formula	symmetry	system	functional	remark	result	measured
C15 ZrCo₂	-	-	PBE+D3	-	magnetization M 0.00 Bohr magnetons per atom	-
defect chalcopyrite zinc thiogallate	-	-	r2SCANh	-	calculated lowest direct bandgap 3.59 eV	-
K2ZnSn2Se6	P4/ncc	-	optB86b-vdW	-	a 8.155 Å; c lattice constant 19.657 Å	a = 8.151, c = 19.57 Å (293 K, diffraction)
Tl₄CdI₆	P4/mnc, No. 128	on the r2SCAN+rVV10 structure	r2SCAN+rVV10 with independent particles and HSE06's gap, where absorption reaches 1 per μm	-	calculated Eg,opt 3.15 eV	band gap 2.8 eV (direct)
CsBa₂SnS₄Cl	P2₁/c, No. 14	-	MS2	-	average volume per atom 31.4 Å^3/atom	volume 30.44 Å³/atom (153 K, diffraction)
rutile zinc fluoride	P4₂/mnm, No. 136	-	HSEsol	without LO-TO splitting	top zone-centre optical mode 531 cm⁻¹	highest zone-centre phonon 522 cm⁻¹ (rutile, single crystal, B2g mode)
cubic lead fluoride	-	-	LAK	-	calculated lowest direct bandgap 5.17 eV	band gap 5.0 eV (CaF2 type, approximate)
EuAuSb	P63/mmc	-	r2SCAN0	-	Debye temperature 213 K	-